First-principles data

* tetragonal potassium tantalum niobium oxide (K3Ta2NbO9) in P4/mmm, +6.75% shear deformation between [100] and [001]: PBEsol E(ε) − E(0) 17.71 meV/atom, shear component of the stress tensor 6.668 GPa
* orthorhombic cesium indium chloride (CsInCl2) in Cmcm, lattice fixed to that of CsAgCl2: PBE effective mass of electrons 0.74 m_e
* orthorhombic Fe2PtNi5 intermetallic in Pmmm, under biaxial strain of -1% in the (001) plane: PET-OMat-S (machine-learned potential) E(ε) − E(0) 1.815 meV/atom, average in-plane stress (σ_xx + σ_yy)/2 (tensile > 0) -2.523 GPa
* trigonal indium gallium aluminum arsenide (InGaAlAs3) in P3m1, ε_[11-20] = -0.75%, uniaxial: PBE E(ε) − E(0) 0.397 meV/atom, uniaxial stress (tension positive) -0.642 GPa
* monoclinic ordered AlAs0.5Sb0.5 in Cm, under biaxial strain of -1.6% in the (100) plane: PBEsol d_max from Sb to its first coordination shell 2.677 Å, ε_zz (z normal to the (100) plane) 0.908 %
* ScBiAl2O6 in R3: PBE theoretical density 5.942 g/cm3, mean nearest-neighbor separation 1.978 Å, lattice parameter a 5.216 Å, lattice parameter c 14.37 Å, Bi-site bond length averaged over the 6 nearest neighbours 2.416 Å
* tetragonal yttrium aluminum oxide (YAlO3) in I4/mcm: PBEsol volume 10.1 A^3/atom; vs measured: YAlO3 (P63/mmc): volume 12.34 Å³/atom (diffraction)
* tetragonal ordered Cd0.5Zn0.5S in P-4m2: PBE effective mass of electrons 0.14 m_e
* HfW2MoN4 in P-3m1: PET-MAD-S 1.6 (machine-learned potential) bulk modulus 312 GPa
* SrHfCu10 in P6/mmm: LDA G_VRH 56.96 GPa, VRH Young's modulus 151.4 GPa, C11 222.1 GPa, C12 108.4 GPa, C13 106.5 GPa, C33 246.1 GPa
* tetragonal barium zirconium lead oxide (Ba2ZrPbO6) in P4/mmm, P = 8 GPa: r2SCAN volume 14.5 A^3/atom
* cubic cesium titanium chloride (Cs2TiCl6) in Fm-3m, P = 3 GPa: GW (G₀W₀@PBEsol) calculated band gap 4.60 eV; vs measured: Cs2TiCl6 (Fm-3m): optical gap 2.54 eV (film, optical absorption onset)
* hexagonal nickel silicide (Ni7Si4) in P-6m2: MACE-MPA-0 (machine-learned potential) lowest optical phonon frequency at Γ (imaginary shown as negative) 63.38 cm-1
* tetragonal LiLaAg2 intermetallic in P4/mmm, uniaxial strain ∥ [110]: +1.6%, transverse dimensions constant: PW91 calculated band gap 0.00 eV
* rhombohedral barium aluminum hafnium oxide (BaAl2HfO6) in R32: HSE06 calculated smallest direct gap 4.739 eV
* MoPtNiAl3 in Amm2: LDA calculated band gap 0.00 eV